First-principles data

MgMoO4 (I41/a) / HSE06 / atomic volume 10.9 Å³ per atom [experimental value: MgMoO4 (C2/m): volume = 13.23 Å³/atom (293 K, diffraction)]
LuI3O9 (P21/c), on the lattice of EuI3O9 / CHGNet 0.3.0 (machine-learned potential) / polycrystalline shear modulus in the Voigt-Reuss-Hill approximation 13.13 GPa / polycrystalline Young's modulus (Hill) 31.24 GPa / ν (Hill average) 0.189 / aggregate compressional wave velocity VP 2.497 km s⁻¹ / speed of sound (shear waves, polycrystal) 1.546 km s⁻¹ / elastic Debye temperature θD 200.3 K